CaZnO<sub>2</sub> (P-4m2), -0.75% biaxial strain in the (001) plane | DFT-PBEsol (remark: without LO-TO splitting) | ω<sub>max</sub>(Γ) 477 1/cm
zirconium orthosilicate (I4<sub>1</sub>/amd) | DFT-r2SCAN (remark: doubtful) | effective mass of electrons 3.21 m0
TiTaNbRu3 (Pmm2) | RPBE | DOS within ~0.4 eV of E<sub>F</sub> 0.788 states/eV per atom
dipotassium tritelluride (Pnma), +2.4% shear strain between [010] and [001] | PBE+D3(BJ) | effective mass of electrons 0.20 m0
ordered Hf<sub>0.5</sub>Zr<sub>0.25</sub>Ti<sub>0.25</sub>O<sub>2</sub> (C222) | DFT-r2SCAN | unit-cell parameter a 5.566 Å | lattice parameter b 10.34 Å | c-axis lattice parameter 5.575 Å | theoretical density 6.460 g/cm^3 | mean nearest-neighbour (NN) spacing 2.005 Å
ordered Sc<sub>2</sub>Se<sub>1.5</sub>Te<sub>1.5</sub> (P2/m) | DFT (LDA) | ΔE<sub>f</sub> -1.48 eV atom⁻¹
ordered GaP<sub>0.5</sub>As<sub>0.25</sub>Sb<sub>0.25</sub> (P-42m) | SevenNet-0 (machine-learned potential) | volume per atom 23.3 Å³/atom
Ge<sub>2</sub>CO<sub>6</sub> (C222) | PBEsol+D3 | effective mass of electrons 0.48 m0
CSi<sub>2</sub> (Imm2) | PET-MAD-S 1.6 (machine-learned potential) (remark: without LO-TO splitting) | ω<sub>max</sub>(Γ) 758 1/cm
ordered GaAs<sub>0.5</sub>Sb<sub>0.5</sub> (P-4m2), on the lattice of In2AsSb | PET-OMAD-S+D3(BJ) (machine-learned potential) | elastic tensor component C<sub>44</sub> 30.84 GPa | Poisson's ratio ν<sub>H</sub> in the Hill approximation 0.046 | polycrystalline longitudinal sound velocity 3.475 km s⁻¹ | polycrystalline shear wave velocity 2.397 km s⁻¹ | θ<sub>D</sub>^el 249.2 K
Sc4COCl4, sheet, +3% biaxial strain in its plane | DFT-PBE | WF 4.30 eV
NbSnS4, sheet | WC | calculated E<sub>g</sub> 0.00 eV
Cu3TeS3Cl (R3m), -0.5% biaxial strain in the (11-20) plane | DFT-PBE | effective mass of electrons 0.37 m0
SbGaSe<sub>2</sub>Te (Cm), -1% biaxial strain in the (100) plane | vdW-DF-cx | DOS within ~0.2 eV of E<sub>F</sub> 0.322 states/eV per atom
ordered Mg<sub>0.5</sub>Zn<sub>0.5</sub>SiN<sub>2</sub> (P2<sub>1</sub>), -4.5% uniaxial strain along [001] | DFT (LDA) | effective mass of electrons 0.36 m0
ordered Mg<sub>0.5</sub>Zn<sub>0.5</sub>O (R-3m), -2% uniaxial strain along [0001] | rigid-ion Morse (force field) | E<sub>strain</sub> 3.259 meV per atom | tension-positive uniaxial stress -5.552 GPa
YTi4Cu3O12 (Im-3) | DFT-PBEsol | DOS within ~0.4 eV of E<sub>F</sub> 0.211 states/eV per atom | maximum local spin moment 0.428 μB
PbCdH₄ (P4/mmm), 8 GPa | DFT-PBEsol | DOS within ~0.2 eV of E<sub>F</sub> 0.096 states/eV per atom
ferroelectric orthorhombic hafnium dioxide, +1.2% biaxial strain in the (001) plane | DFT-PBEsol | hole eff. mass (directional harmonic avg.) 1.843 m0 | average of the two in-plane principal stresses (tension taken as positive) 5.575 GPa
AlB2N3 (Fmm2) | LAK | hole eff. mass (directional harmonic avg.) 1.127 m0
Au (Fm-3m) | optB88-vdW | elastic tensor component C<sub>44</sub> 24.77 GPa [measured: C44 42.4 GPa (fcc, single crystal, 300 K)]
SrCd3O4 (Pm-3m) | DFT-PBE | volume per atom 14.5 Å³/atom
HfVCSi (R3m) | SevenNet-l3i5 (machine-learned potential) (remark: doubtful: it relaxed to a cell whose proportions differ from the given one's by over 8%) | volume per atom 13.5 Å³/atom
AgPb<sub>4</sub>O<sub>4</sub>Cl (P4/n), -2.25% biaxial strain in the (001) plane, other dimensions held | rev-vdW-DF2 | E<sub>strain</sub> 5.350 meV per atom | average of the two in-plane principal stresses (tension taken as positive) -1.604 GPa
In<sub>3</sub>Bi (Fm-3m), on the lattice of Li3Bi | DFT-PBEsol | mean nearest-neighbour (NN) spacing 2.877 Å | average In-site bond length (8 nearest neighbors) 2.877 Å
rock-salt MgSe (Fm-3m) | DFT-PBEsol | relative energy vs. the sphalerite-type polymorph -50.15 meV per atom
ordered PbZr<sub>0.5</sub>Ti<sub>0.5</sub>O<sub>3</sub> (Pmm2), +2.4% biaxial strain in the (010) plane | DFT-PBE | maximum first-shell bond length around titanium 2.107 Å | relative change in the (010) interplanar spacing -1.596 %
zinc-blende AlAs (F-43m), -3% biaxial strain in the (001) plane, other dimensions held | LAK | calculated E<sub>g</sub> 2.00 eV [measured: unstrained AlAs (zinc blende, F-43m): band gap 2.15 eV (300 K, indirect)]
RhPtAl2 (P4/mmm), -1.5% biaxial strain in the (001) plane | DFT-PBE | calculated E<sub>g</sub> 0.00 eV
Hf<sub>2</sub>VC<sub>3</sub> (P2/m) | DFT-PBEsol | volume per atom 11.2 Å³/atom
cobalt triantimonide (Im-3) | revPBE | calculated minimum vertical band gap 0.164 eV [measured: band gap 0.03 eV (skutterudite, ultraviolet photoemission spectroscopy)]
ordered Ba<sub>0.5</sub>Sr<sub>0.5</sub>HfO<sub>3</sub> (Fm-3m), +0.5% biaxial strain in the (111) plane | DFT-PBE | E<sub>strain</sub> 0.615 meV per atom | average of the two in-plane principal stresses (tension taken as positive) 1.482 GPa